{"formula": "tricesium arsenide", "sg": "P63cm, No. 185", "xc": "optB86b-vdW", "calculated band-gap energy [eV]": 0.07}
{"formula": "Cr2O3", "sg": "R-3c", "case": "on the r2SCAN+U structure", "xc": "G₀W₀@HSE06 with spin-orbit coupling", "calculated band-gap energy [eV]": 4.88, "experimental value": "band gap 3.5 eV (eskolaite)"}
{"formula": "strontiofluorite (strontium difluoride)", "xc": "r2SCAN0", "calculated band-gap energy [eV]": 10.22}
{"formula": "O21 Pb4 Se6 V2", "sg": "Fdd2, No. 43", "xc": "HSE06+D3", "calculated band-gap energy [eV]": 3.62}
{"formula": "disodium telluride", "sg": "Fm-3m, No. 225", "xc": "HSE06+D3", "calculated band-gap energy [eV]": 3.15}
{"formula": "chalcopyrite cadmium silicon diarsenide", "case": "on the r2SCAN structure", "xc": "an optimally tuned hybrid with spin-orbit coupling", "calculated band-gap energy [eV]": 1.41, "experimental value": "band gap 1.6 eV"}
{"formula": "farringtonite Mg3(PO4)2", "sg": "P21/c", "xc": "revPBE+D3", "calculated band-gap energy [eV]": 5.49}
{"formula": "Mn2SiO4", "sg": "Pnma", "xc": "revPBE+D3", "remark": "D3 may have made this false", "calculated band-gap energy [eV]": 1.47}
{"formula": "Ba1 O9 Te4", "sg": "C2/c, No. 15", "xc": "r2SCANh", "calculated band-gap energy [eV]": 4.29}
{"formula": "beta-Na2S2", "sg": "P63/mmc", "xc": "HSE", "calculated band-gap energy [eV]": 2.39}
{"formula": "Cl1 O8 Pb2 Se2 V1", "sg": "P21, No. 4", "case": "on the r2SCAN structure", "xc": "DD-r2SCANH with spin-orbit coupling", "calculated band-gap energy [eV]": 3.13, "experimental value": "Cl1 O8 Pb2 Se2 V1 (monoclinic): band gap 2.41 eV"}
{"formula": "chalcopyrite copper aluminium ditelluride", "case": "on the r2SCAN+rVV10 structure", "xc": "HSE06 with spin-orbit coupling", "calculated band-gap energy [eV]": 2.05, "experimental value": "band gap 2.06 eV"}
{"formula": "monoclinic dicopper tin trisulfide", "case": "on the r2SCAN structure", "xc": "HSE", "calculated band-gap energy [eV]": 0.57}
{"formula": "Li2GeO3", "sg": "Cmc21", "xc": "B3LYP", "calculated band-gap energy [eV]": 5.89, "experimental value": "optical gap 6.0 eV"}
{"formula": "CdI2-type GeI2", "sg": "P-3m1", "case": "on the r2SCAN+rVV10 structure", "xc": "HSE", "calculated band-gap energy [eV]": 2.58, "experimental value": "band gap 2.59 eV (optical measurement)"}
{"formula": "EuIn2As2", "sg": "P63/mmc", "xc": "r2SCAN0", "calculated band-gap energy [eV]": 0.94, "experimental value": "EuIn2As2 (P63/mmc): band gap 0.1 eV (doped, infrared interband onset)"}